Calculated properties

α-GeTe in R3m, neutral Te-on-Ge antisite defect (Te_Ge), 32-atom supercell by DFT (PBEsol) → average outward displacement of the defect's nearest neighbors 0.123 Å, largest displacement magnitude among host-lattice atoms 0.209 Å
Ca4As2Se in P-6m2 by DFT (PBEsol) → theoretical band gap 1.10 eV
Hg4Cd4Se4TeS3 in Imm2 by DFT (PBE) → atomic volume 29.6 Å³ per atom
MnAsO3 in R3m by DFT (PBEsol) → atomic volume 12.5 Å³ per atom
rhombohedral ordered Hg0.5Zn0.5Se (11-20) in R3m, thickness t = 6.3 Å by DFT (PBE) → ionisation energy 5.57 eV
YAlO3, (11-20) slab, with a thickness of about 8 Å, orientation given in the ordered crystal's own axes by DFT (PBEsol) → E_vac − E_CBM 2.52 eV
rhombohedral Ga2NP (11-20) in R3m, thickness t = 3.5 Å by MS2 (remark: doubtful: it includes the strain energy of another functional's geometry) → γ_surf 0.54 J/m^2
monoclinic GdAl2GaO6 in Cm by MACE-MPA-0 (machine-learned potential) → atomic volume 11.9 Å³ per atom
Co2AsSb in Cm, (010) surface, 5.5 Å film by DFT (PBEsol) → D(E) averaged from about 0.2 eV below to about 0.2 eV above E_F 1.111 states/eV per atom
rhombohedral CdMnSSe (11-20) in R3m, thickness t = 7.6 Å by DFT (LDA) (remark: not the ground state) → D(E) averaged from about 0.2 eV below to about 0.2 eV above E_F 0.166 states/eV per atom, spin polarization near the Fermi level 0.73 %, highest spin moment of any atom 4.620 μ_B
rhombohedral LuSc3Ga2Al2O12 in R3 by DFT (r2SCAN) → atomic volume 10.3 Å³ per atom
monoclinic LiAgCo2O4 in C2/m by DFT (PBEsol) → G_H 26.05 GPa, modulus of elasticity (Hill average) 73.76 GPa, Poisson's ratio ν_H in the Hill approximation 0.416, v_L (polycrystal) 5.231 km s⁻¹, shear sound speed (polycrystalline) 1.988 km s⁻¹, θ_D from the mean sound velocity 318.8 K
galena (PbS) by DFT (PBEsol) → atomic volume 25.6 Å³ per atom [experiment: volume 26.06 Å³/atom (250 K, diffraction)]
monoclinic GeSi4C (010) in Cm, thickness t = 3.6 Å by DFT (LDA) → E_vac − E_CBM 4.44 eV
H4SnN2F2 in C2/m, sheet, 1 layer by DFT (r2SCAN) → ionisation energy 6.29 eV
wurtzite AlN (10-10), thickness t = 10.8 Å by DFT (PBEsol) → γ_surf 2.31 J/m^2
La2NP in R-3m, Ca substituting for La, 1 in 14 by DFT (PBE) → D(E) averaged from about 0.4 eV below to about 0.4 eV above E_F 0.234 states/eV per atom
Na2LiSbO4 in P-6m2, (11-20) surface, 5.4 Å film by MACE-MPA-0 (machine-learned potential) → γ_surf 0.21 J/m^2
CuAu-type LiBi by vdW-DF-C09 → D(E) averaged from about 0.4 eV below to about 0.4 eV above E_F 0.336 states/eV per atom
monoclinic ordered Si0.5Ge0.5 in C2/c, Sb-on-Si substitution (Sb_Si), substituted fraction x = 1/16 by LAK → theoretical largest E_g near the Fermi energy 1.040 eV, theoretical energy gap between occupied and unoccupied states 0.000 eV [experiment: Si0.5Ge0.5 (alloy, amorphous): optical gap 1.43 eV (film, hydrogenated a-Si,Ge:H, about 50 at.% Ge, magnetron sputtered, Tauc plot)]
WS2, neutral S monovacancy (V_S) in a sheet, in the sulfur-rich limit, using a cell of 36 atoms by DFT (LDA) (remark: doubtful: it includes the strain energy of another functional's geometry) → E_f 3.45 eV
trigonal Ga3PAsSb in P3m1 by MACE-MPA-0 (machine-learned potential) → c44 27.57 GPa, Poisson's ratio ν_H in the Hill approximation 0.281, Vickers hardness (empirical model) 4.499 GPa, v_L (polycrystal) 4.469 km s⁻¹, shear sound speed (polycrystalline) 2.466 km s⁻¹, θ_D from the mean sound velocity 281.0 K
tetragonal TiAu4 (110) in I4/m, thickness t = 13.6 Å by WC → theoretical band gap 0.00 eV
tetragonal Fe4Ni in I4/mmm by DFT (PBE) → atomic volume 11.7 Å³ per atom